CoNi2 (No. 71) / DFT-r2SCAN / density 9.24 g/cm³ / decomposition energy (negative if stable) 6 meV/atom / E_coh 4.69 eV atom⁻¹ / DOS at the Fermi level 0.75 per eV per atom
chromium orthophosphate (No. 65) / r2SCAN+U / formation energy from the elements -2.2 eV atom⁻¹
copper monoxide (No. 180) / r2SCAN+U with independent particles and r2SCAN+U's gap / polarization anisotropy of the absorption onset 0.30 eV / ε∞ (IPA) 7.70 / α(589 nm) 13.91 per μm / photovoltaic efficiency limit for an absorber thickness of 30 nm 11.9 %; vs experimental value: CuO (C2/c): electronic permittivity = 6.45 (polycrystal, ellipsometry)
Os3O8 (No. 65) / r2SCAN+rVV10 / cell volume per atom 13 Å^3/atom
dialuminium titanium pentaoxide (No. 62), temperature: 300 / DFT-HSE06 / HSE06 lattice thermal conductivity κ_lat in the c direction at 300 K from the phonon Boltzmann equation 7.56 W/m·K; vs experimental value: Al2TiO5 (orthorhombic, Cmcm): thermal conductivity = 2 W/(m K) (ceramic, 293 K)
MnAl6C5 (No. 13) / r2SCAN with the gap of HSE06, with independent particles / thin-film extinction coefficient (k) at λ = 248 nm 1.07 / refractive index n of the film at 248 nm 3.34
metallic silver (No. 58) / DFT-PBEsol / formation energy from the elements 0.0 eV atom⁻¹
SnSi (F-43m) / r2SCAN+rVV10 / density 4.52 g/cm³ / decomposition energy (negative if stable) 148 meV/atom / E_coh 3.97 eV atom⁻¹
DyScHfRu3 (No. 99) / DFT-r2SCAN / r2SCAN resistivity of a square wire of width 8 nm at 300 K 13.0 uOhm cm
cristobalite-type boron arsenate (No. 82), temperature: 300 / DFT-HSE06 / HSE06 lattice thermal conductivity κ_lat in the c direction at 300 K from the phonon Boltzmann equation 35.67 W/m·K
RbTeO3 (Fm-3m) / DFT-HSE06 / calculated VBM–CBM gap 0.5 eV
Tl2NiGeO6 (No. 14) / r2SCAN+U, without spin-orbit coupling, over all directions / CBM effective mass 0.20 m_0
Cu4Zn3Al (No. 229) / DFT-r2SCAN / formation energy from the elements -0.2 eV atom⁻¹
BaSiI (No. 82), temperature: 300 / DFT-r2SCAN / max. principal κL (300 K, BTE, r2SCAN) 0.29 W/m·K / κL (avg., isotopically pure, 300 K, r2SCAN-BTE) 0.27 W/m·K / four-phonon scattering fraction for heat-carrying modes at 300 K from the Boltzmann transport equation with r2SCAN 14.5 % / Λ50 at 300 K (phonon BTE, r2SCAN) 6.1 nm / κL along a at 300 K (BTE, r2SCAN) 0.26 W/m·K / κph(300 K) parallel to b from the Peierls–Boltzmann equation at the r²SCAN level 0.26 W/m·K
Ca2ScIn2GaO8 (Cm) / AMSET (on r2SCAN's bands) / electron drift mobility in the photodiode 146.7 cm2/V·s / μh (photodiode) 2.8 cm2/V·s
Ga2SeS2 (No. 44) / r2SCANh / formation energy from the elements -0.8 eV atom⁻¹
Li3Ti5O8 (No. 5) / DFT-r2SCAN / max. atomic moment 0.34 μ_B / μ0M 0.00 T / magnitude of the spin polarization at the Fermi level 0.00 %
Ti6Al2O (No. 164) / r2SCAN, from the Fermi surface / ⟨ħω_p⟩ 1.49 eV
ScIn4S7 (C2/m) / r2SCAN+rVV10 / formation energy from the elements -1.0 eV atom⁻¹
BaMg3Ag2 (No. 191), (11-20) surface plane / DFT-r2SCAN / specific surface energy 0.7 J/m2
Li2Rh (P6/mmm) / DFT-r2SCAN / net magnetization 0.0 Bohr magnetons per atom
In2GeTe (No. 122) / DFT-r2SCAN / formation energy from the elements -0.3 eV atom⁻¹
Hg2In4O2SeS4Cl2 (No. 6) / r2SCAN+rVV10 / density 5.51 g/cm³ / decomposition energy (negative if stable) 49 meV/atom / E_coh 3.34 eV atom⁻¹
CdZn2I6 (No. 43) / DFT-HSE06 / calculated VBM–CBM gap 4.0 eV